Simulation summary

crystal, space group, system, method, volume per atom [Å³/atom], experiment
CrNbCSi, "R3m, No. 160", -0.8% biaxial strain in the (0001) plane, PET-OMat-S (machine-learned potential), 13, -
Cs2LiSbI6, "P4/mmm, No. 123", -, PET-OMat-S (machine-learned potential), 46, -
BaSnZrNbO6, "P4mm, No. 99", -, DFT (LDA), 14, -
CoNiGe2, "Pmn2_1, No. 31", -, PET-OMAD-S (machine-learned potential), 13, -
ZnSiN2, P3m1, at 4.5 GPa, AM05, 10, -
Ga4Al2P5Sb, "Cm, No. 8", +1.6% biaxial strain in the (010) plane, MACE-MPA-0 (machine-learned potential), 23, -
PbHgSSe, P3m1, -, DFT (LDA), 31, -
Sb2Te3 (antimony(III) telluride), "R-3m, No. 166", -, SevenNet-l3i5+D3(BJ) (machine-learned potential), 31, "volume = 31.97 Å³/atom (302 K, diffraction)"
In7PAs6, "R3, No. 146", +1.5% biaxial strain in the (11-20) plane, DFT-PBEsol, 28, -
Cd2SSe, "Cm, No. 8", -, DFT-PBE, 28, -
Ti3W2Al11, "P4mm, No. 99", -, EAM (force field), 17, -
Al4NPSb2, "R3m, No. 160", -, DFT-PBE, 23, -